{"compound": "C14H22CuN4", "space_group": "P-1", "system": "at 1 GPa", "method": "PBEsol+SOC", "largest on-site spin moment [μB]": 0.002}
{"compound": "rhombohedral lanthanum aluminate", "space_group": "R3̄c", "experimental value": "band gap 5.6 eV (single crystal, optical measurement)", "method": "HSE12s", "calculated minimum direct band gap [eV]": 5.628, "median optical transition energy E_med [eV]": 10.98}
{"compound": "C₄H₈N₃O₄As", "space_group": "P1", "system": "at 1 GPa", "method": "r2SCAN+D3(BJ)", "remark": "doubtful", "unit-cell edge length b [Å]": 6.189}
{"compound": "rutile NiF2", "space_group": "P42/mnm", "method": "PBEsol", "remark": "not the ground state", "average electron effective mass [m0]": 1.93}
{"compound": "HgPbSeTe", "space_group": "R3m", "method": "PBEsol", "formation energy from the elements [eV per atom]": -0.1}
{"compound": "LiC₂N₃", "space_group": "Cmcm", "method": "PET-MAD-S 1.6+D3(BJ) (machine-learned potential)", "bulk modulus B [GPa]": 34}
{"compound": "MgLaIrGe₂", "space_group": "F222", "system": "I-4m2 order", "method": "r2SCAN+SOC", "mean density of states in a window of roughly ±0.4 eV centred on E_F [states/eV per atom]": 0.468}
{"compound": "ScPd₅In₂", "space_group": "I4/mmm", "method": "TM", "remark": "doubtful: it includes the strain energy of another functional's geometry", "formation energy from the elements [eV per atom]": -0.7}
{"compound": "ordered Au₂HfSe₂.₅S₀.₅", "space_group": "Pm", "method": "HSE06", "calculated minimum direct band gap [eV]": 0.792}
{"compound": "LaCoSi₂", "space_group": "Cmcm", "method": "PBEsol", "formation energy from the elements [eV per atom]": -0.8}
{"compound": "NpPt₂", "space_group": "Fd3̄m", "method": "LDA", "formation energy from the elements [eV per atom]": -0.4}
{"compound": "SrSc₂S₄", "space_group": "I422", "system": "on the lattice of SrAl2S4", "method": "DD-r2SCANH", "calculated bandgap energy [eV]": 2.9}
{"compound": "Rh₂CuAl₄", "space_group": "I4/mmm", "method": "r2SCAN+rVV10", "mean density of states in a window of roughly ±0.2 eV centred on E_F [states/eV per atom]": 0.342}
{"compound": "ordered Ti₀.₂₅Zr₀.₇₅SSe", "space_group": "P3m1", "system": "-0.5% uniaxial strain along [1-100]", "method": "r2SCAN+D3(BJ)", "calculated bandgap energy [eV]": 0.5}
{"compound": "LaTa₂Si₂C", "space_group": "P4/mmm", "method": "HSE06", "calculated bandgap energy [eV]": 0.0}
{"compound": "Ag₃Mn₃VTe₈", "space_group": "R3̄m", "method": "PBEsol", "C13 [GPa]": 47.81, "C33 [GPa]": 75.33, "C44 [GPa]": 23.81, "largest on-site spin moment [μB]": 3.730, "Hill-averaged Poisson ratio": 0.341, "polycrystalline longitudinal sound velocity [km s⁻¹]": 3.288}
{"compound": "Na₂H₁₆SO₁₂", "space_group": "P1̄", "system": "+1.5% biaxial strain in the (001) plane", "method": "HSE06+D3", "unit-cell edge length a [Å]": 7.998, "unit-cell edge length b [Å]": 8.191, "cell parameter along the c axis [Å]": 8.112, "volumetric mass density [g cm⁻³]": 1.799, "mean NN distance [Å]": 1.145, "minimum first-shell coordination distance d_min of Na [Å]": 2.345}
{"compound": "Cs₂RuCl₅Br", "space_group": "I4mm", "system": "+1.5% uniaxial strain along [100]", "method": "r2SCAN", "net magnetization [Bohr magnetons per atom]": 0.2}
{"compound": "chalcopyrite magnesium silicon phosphide", "system": "+1% uniaxial strain along [100]", "method": "MVS", "absorption edge at α = 10 μm⁻¹ [eV]": 3.339, "optical reflectance for 589 nm light [%]": 24.84, "n(589 nm)": 2.988, "k (589 nm)": 0.001, "n(193 nm)": 1.947, "k (193 nm)": 2.578}
{"compound": "AuVS₂", "space_group": "R3̄m", "system": "at 20 GPa", "experimental value": "AuVS2 (P63/mmc) at ambient pressure: volume 16.49 Å³/atom (diffraction)", "method": "PBEsol", "average volume per atom [Å3/atom]": 14}
{"compound": "Sc₄AuHgC₂", "space_group": "P6̄m2", "method": "PET-OMAD-S (machine-learned potential)", "lowest Γ-point phonon frequency excluding acoustic modes (imaginary reported as negative) [cm^-1]": 48.12}
{"compound": "TaVPd", "space_group": "P4mm", "system": "at 1.5 GPa", "method": "SG4", "mean density of states in a window of roughly ±0.2 eV centred on E_F [states/eV per atom]": 0.908}
{"compound": "Ta2In2C", "space_group": "R-3m", "method": "PET-OMAD-S (machine-learned potential)", "lowest Γ-point phonon frequency excluding acoustic modes (imaginary reported as negative) [cm^-1]": 68.30}
{"compound": "FeGaSi₂", "space_group": "Cmcm", "method": "r2SCAN", "formation energy from the elements [eV per atom]": -0.1}